compound & symmetry & system & lab value & theory & remark & highest Γ-point phonon frequency [cm-1] \\
\hline
wurtzite gallium phosphide & P63mc, no. 186 & (10-10) biaxial strain, ε∥ = +2%, ε⊥ = 0 & unstrained GaP (F-43m): highest zone-centre phonon = 364.8 cm⁻¹ (far-infrared ellipsometry) & DFT-LDA & without LO-TO splitting & 359 \\